Computed values

GGA-PBE predicts that orthorhombic ordered Hf$_{0.5}$Ti$_{0.5}$O$_{2}$ (Pnc2, no. 30) (-2.4% biaxial strain in the (001) plane) has a conduction-band effective mass of 2.09 m0.
GW (G₀W₀@PBEsol) gives Cs2AlGaS4 (C2) a calculated bandgap of 4.96 eV.
EAM (force field) gives FePtNi2 (R-3m) a B$_{0}$ of 162 GPa.
GGA-PBE gives orthorhombic ordered Ga$_{0.5}$Al$_{0.5}$P (Pmc2$_{1}$, no. 26) an average volume per atom of 20.9 Å³ per atom.
GGA-PBEsol gives trigonal Al$_{2}$Nb$_{3}$Ti$_{3}$C$_{4}$ (P$\bar{3}$m1, no. 164) (+2% biaxial strain in the (0001) plane) an a-axis length of 3.145 Å, a lattice constant c of 18.36 Å, a mass per unit volume of 5.536 g/cc, a mean distance to the closest neighbouring atom of 2.261 Å, a distance from titanium to the closest atom in its first coordination shell of 2.094 Å and a longest Ti–X distance (X = first-shell neighbor) of 2.202 Å.
GW (G₀W₀@PBE) gives trigonal YLuO$_{3}$ (P3m1, no. 156) (-1% biaxial strain in the (0001) plane) (remark: doubtful: the result may have an error that comes from the set-up or the analysis) a calculated bandgap of 4.35 eV.
PBE0 predicts that trigonal AlYN$_{2}$ (P3m1, no. 156) has a calculated smallest direct gap of 4.298 eV.
HSE06@PBE gives cubic antiperovskite Na$_{3}$OCl a calculated bandgap of 3.67 eV.
PBE+D3(BJ) predicts that hexagonal ordered Mo$_{0.5}$W$_{0.5}$PI (P$\bar{6}$m2, no. 187) (at 1 GPa) has an a-axis length of 3.346 Å, a lattice constant c of 12.17 Å, a mass per unit volume of 8.382 g/cc, a mean distance to the closest neighbouring atom of 2.611 Å, a distance from tungsten to the closest atom in its first coordination shell of 2.438 Å and a longest W–X distance (X = first-shell neighbor) of 2.438 Å.
GFN1-xTB (tight binding) gives cubic indium arsenide (F$\bar{4}$3m, no. 216) (remark: without LO-TO splitting) an ω$_{max}$(Γ) of 228 cm-1. Measurements on InAs (F-43m) find a highest zone-centre phonon of 214.8 cm⁻¹.
GGA-PBE predicts that Hg2AgF3 (P-3m1) (remark: doubtful: it includes the strain energy of another functional's geometry) has an E$_{f}$ of -0.88 eV atom⁻¹.
GGA-PBEsol gives monoclinic ordered Mg$_{0.25}$Zn$_{0.75}$O (Pm, no. 6) a calculated bandgap of 1.22 eV. In the lab, Mg0.25Zn0.75O (alloy, wurtzite, P63mc) shows a band gap of 3.8 eV (film, 300 K, optical absorption).
GGA-PBEsol predicts that monoclinic ordered Hf$_{0.5}$Zr$_{0.5}$O$_{2}$ (Pc, no. 7) (-1.5% biaxial strain in the (001) plane) has a longest Hf–X distance (X = first-shell neighbor) of 2.188 Å and an out-of-plane strain ε$_{⊥}$ for the (001) orientation of 1.042 %.
GW (G₀W₀@PBE) predicts that rhombohedral BaTiO3 (R3m) (+3% biaxial strain in the (0001) plane) has a calculated bandgap of 4.17 eV. In the lab, BaTiO3 (P4mm) shows a band gap of 3.3 eV (n-type).
r2SCAN meta-GGA gives orthorhombic PbTiCSn (Pmm2, no. 25) (at 1 GPa) (remark: doubtful) an average v$_{F}$ of 4.354 10⁵ m/s.
DFT-LDA predicts that tetragonal AlPO$_{4}$ (aluminum phosphate) (I$\bar{4}$, no. 82) (-1.5% biaxial strain in the (001) plane) (remark: doubtful) has a directionally averaged hole effective mass (harmonic mean) of 9.013 m0.